compound; symmetry; system; theory; remark; result; experiment
TiNi2Cu; Pmmn; with the a axis shorter than b; RPBE; -; "cell parameter a 4.2766 Å; b lattice parameter 5.2425 Å; lattice parameter c 4.4749 Å"; a = 5.067, b = 4.216, c = 4.495 Å (on the paper's own axes)
CH3O adsorbed on Ir(211); -; simulation cell of 1.09 nm² in the surface plane; optB88-vdW//rev-vdW-DF2; the surface itself rearranges; adlayer energy of formation normalized per adsorbate, 12.8 adsorbates per nm², reference gases CH4, H2O and H2 1.53 eV; -
amorphous oxide of In and Zn in the atomic ratio 1:3; -; "O atom (bonded to 4 Zn; 2.81 Å from the defect) at an O vacancy (charge 0; the missing O was bonded to 1 In and 3 Zn; nearest metals Zn at 1.7 Å, In at 1.9 Å, Zn at 1.9 Å, Zn at 2.2 Å and Zn at 3.0 Å)"; LAK on r2SCAN geometries; "such values missed their lab check; a learned potential made the glass; it may ionize in a larger cell"; C_Q (e²qQ/h) of ¹⁷O 2.20 MHz; -
cubic O4Pt3; Pm-3n; r²SCAN geometry; r2SCAN + SOC; -; vF (Fermi-surface average) 3.29 ×10⁵ m/s; -
α-quartz SiO2; P3221; C on O's site next to C on Si's site, charge +1, spin 1/2, about C1 symmetry, nucleus: O with 1 C at 1.28 Å and 1 Si at 1.71 Å, 2.41 Å from the atom with the most spin; r2SCAN on HSE06 geometries; -; "¹⁷O quadrupole coupling constant -8.15 MHz; spin density integrated over the atom's Voronoi cell 0.045 electrons"; -
R-type WS2 homobilayer switching from AbA BcB to AbA CaC stacking by interlayer sliding; -; with +4% biaxial strain applied, stacking notation starts at the bottom, capitals mark anions; DFT (LDA); the same calculation in r2SCAN+rVV10 missed its lab check; width of a shear stacking boundary according to the Frenkel-Kontorova model 3.39 nm; -
atomic H adsorbed on Ru(0001) precovered with 1.9 PhEt per nm²; -; 1.59 nm² cell, PhEt: ethylbenzene; r2SCAN+rVV10//rev-vdW-DF2; the same calculation in rev-vdW-DF2 missed its lab check on clean surfaces; formation energy relative to H2(g) -0.62 eV; -
a-SiCN:H (39 at.% H, Si36N22C28H54); -; reaction Si-CH3 + H2S → Si-SH + CH4 of one molecule with one Si-CH3 bond, lowest value found among bonds of this type; r2SCAN on r2SCAN+rVV10 geometries; "barely checked against measurements; the glass is a bond-switching model; probably about 0.2 eV too low, to judge by coupled cluster on molecules; a higher saddle may lie on the way"; E(TS) − E(free molecule) − E(empty glass) 1.63 eV; -
clean (10-10)-oriented AlN surface; -; "C atom (bonded to 3 H and N; one of 2 alike) of intact adsorbed SiMe3(NMe2), 1.08 nm⁻² coverage"; HSE06 ΔSCF on r2SCAN+rVV10 geometries; "its lab check passed, but had no case like this; at best metastable, as a reacted form is lower"; C 1s XPS peak position on a binding-energy scale zeroed at the adsorbate-free surface's vacuum level and calibrated with one measured line 290.96 eV; -
amorphous Si4O5N2; -; reaction Si-O + NH3 → Si-NH2 + H-O of one molecule with one Si-O bond, at one 1.62 Å bond picked as typical, with the attacked Si bonded to 3 O and 1 N, and the leaving O to 2 Si at an angle of 124° to the bond; r2SCAN on r2SCAN+rVV10 geometries; "not checked against measurements; a learned potential made the glass"; reactant complex energy with respect to the isolated molecule and the empty glass -0.02 eV; -
elementary step 1,3-cyclohexadiene* → cyclo[CH2CHCHCHCHCH]* + H* over Mo(110); -; chd: 1,3-cyclohexadiene; rev-vdW-DF2; not checked against measurements; ΔrE for separately adsorbed species -0.60 eV; -
cubic W; Im-3m; vacancy-assisted Al migration, W-site substitutional–vacancy pair, vacancy also on the W site; optB86b-vdW on r2SCAN geometries; the same calculation in r2SCAN missed its lab check on differences between solutes; "Ea for diffusion, equilibrium cv 5.02 eV; Ea for diffusion at constant cv 1.75 eV"; -
*Si3H8 → *SiH3SiH2SiH2 + *H on the Co/Si-terminated CoSi(100) facet; -; -; harmonic transition-state theory on rev-vdW-DF2; "this method missed its lab check on barriers; an adsorbate has partly split; it probably has a faster way to split; no saddle was found on the path"; "decadic logarithm of the forward rate coefficient in s⁻¹ at 200 °C 11.5; decadic logarithm of the forward rate coefficient in s⁻¹ at 300 °C 11.9; decadic logarithm of the forward rate coefficient in s⁻¹ at 400 °C 12.3; log₁₀(k_−1/s⁻¹), reverse step, per site with θ = 1 for each reacting adsorbate, T = 300 °C 9.4"; -
an isolated pair of neutral Ni and Kr atoms; -; lowest electronic state found, spin-unrestricted; scalar-relativistic r2SCAN; -; "⟨S²⟩ at 2 Å 0.49; ⟨S²⟩ at 2.2 Å 2.01; ⟨S²⟩ at 2.4 Å 2.01; ⟨S²⟩ at 2.6 Å 2.01; ⟨S²⟩ at 2.8 Å 2.01"; -
heavily aluminum-doped 3C-SiC (F-43m, doping concentration 3.0×10²¹ cm⁻³, 6.25% C-site substitution); -; periodic neutral impurities, r2SCAN lattice of the undoped host, spin-orbit coupling neglected; DFT-r2SCAN; "not checked against measurements; its carriers are neither clearly free nor bound"; "M_tot per dopant 0.87 μ_B; local spin moment m_Al 0.12 μ_B; local magnetic moment on the neighbors of Al 0.16 μ_B"; -
an isolated pair of neutral Na and Tc atoms; -; lowest electronic state found, head-on collision, by centre-of-mass energy; scalar-relativistic r2SCAN; not checked against measurements; "distance of closest approach at 1000 eV 0.4907 Å; distance of closest approach at 3000 eV 0.3219 Å"; -